According to r2SCAN, cubic TiH2 has a volume of 7 Å³/atom. When it is measured, the volume is 7.25 Å³/atom (diffraction).
According to r2SCAN, tetragonal K2Ga3 (I4/mmm, No. 139) has a volume of 27 Å³/atom.
According to r2SCAN, tetragonal Ni5Pd4Pt (P4/mmm, No. 123) has a volume of 13 Å³/atom.
According to r2SCAN, monoclinic Ba12Au5O2 (C2/m, No. 12) has a volume of 41 Å³/atom.
At the r2SCAN level, Np(PO4)F (P21/c) shows a volume of 14 Å³/atom.
According to r2SCAN+rVV10, triclinic AgVICl6 (P1, No. 1) has a volume of 27 Å³/atom.
At the r2SCAN level, CsAcZnO3 (P21/m) shows a volume of 22 Å³/atom.
At the r2SCAN+U level, monoclinic Rb3CuNi2F9 (C2/m, No. 12) shows a volume of 14 Å³/atom.